Relaxed structures from a DFT study of wurtzite CdSe (P63mc) with Al on 2.78% of the Cd sites (4.9×10²⁰ cm⁻³); periodic array of neutral dopants, at the undoped r2SCAN+rVV10 lattice

They can include metastable forms, forms that only their symmetry keeps from distorting, and reference structures, such as a clean host or a free molecule. Many lattices were held, and may come from another functional.

A doped cell (1 Al, 35 Cd and 36 Se atoms), relaxed in r2SCAN on the undoped crystal's lattice:
72
Lattice="6.4744 -11.2141 0 -6.4744 -11.2141 0 0 0 -14.0861" pbc="T T T"
Al 0.003 -19.939 -14.081
Cd -2.178 -16.21 -14.058
Cd 2.179 -16.216 -14.078
Cd -4.337 -12.471 -14.081
Cd 0.004 -12.458 -14.062
Cd 4.346 -12.484 -14.068
Cd -2.161 -8.698 -14.067
Cd 2.163 -8.695 -14.073
Cd 0.003 -4.989 -14.072
Se 0.007 -19.932 -11.654
Se -2.167 -16.196 -11.426
Se 2.171 -16.191 -11.441
Se -4.322 -12.475 -11.444
Se -0.002 -12.459 -11.42
Se 4.321 -12.468 -11.435
Se -2.153 -8.718 -11.434
Se 2.151 -8.714 -11.438
Se -0.002 -4.988 -11.429
Cd 0.008 -17.427 -10.606
Cd -4.306 -9.984 -10.608
Cd 4.313 -9.967 -10.619
Cd -2.157 -13.7 -10.535
Cd 2.153 -13.7 -10.537
Cd 0.001 -9.973 -10.535
Cd -2.156 -6.229 -10.534
Cd 2.15 -6.23 -10.531
Cd -0.002 -2.502 -10.534
Se 0.001 -17.456 -7.965
Se -4.33 -9.962 -7.965
Se 4.327 -9.961 -7.975
Se -2.166 -13.706 -7.893
Se 2.164 -13.711 -7.895
Se 0.001 -9.96 -7.893
Se -2.169 -6.234 -7.893
Se 2.165 -6.237 -7.891
Se 0.001 -2.483 -7.893
Cd -0.005 -19.937 -7.072
Cd -2.143 -16.207 -7.034
Cd 2.14 -16.207 -7.024
Cd 0.001 -12.46 -7.04
Cd -4.318 -12.439 -7.025
Cd 4.316 -12.438 -7.034
Cd -2.176 -8.732 -7.032
Cd 2.178 -8.735 -7.026
Cd -0.002 -4.985 -7.048
Se -0.008 -19.931 -4.426
Se -2.141 -16.199 -4.374
Se 2.131 -16.206 -4.366
Se 0.001 -12.459 -4.39
Se -4.313 -12.433 -4.368
Se 4.31 -12.436 -4.374
Se -2.176 -8.741 -4.374
Se 2.179 -8.741 -4.367
Se -0.002 -4.987 -4.401
Cd -0.002 -2.494 -3.55
Cd -0.01 -17.473 -3.495
Cd -2.154 -13.699 -3.516
Cd 2.155 -13.702 -3.518
Cd 0.001 -9.973 -3.516
Cd 4.348 -9.955 -3.485
Cd -4.353 -9.944 -3.502
Cd -2.161 -6.233 -3.546
Cd 2.158 -6.232 -3.545
Se -2.154 -13.709 -0.862
Se 2.163 -13.708 -0.863
Se 0.002 -9.964 -0.861
Se -2.153 -6.231 -0.894
Se 2.161 -6.227 -0.893
Se 0.004 -2.503 -0.898
Se -0.003 -17.642 -0.788
Se -4.486 -9.87 -0.793
Se 4.49 -9.876 -0.782
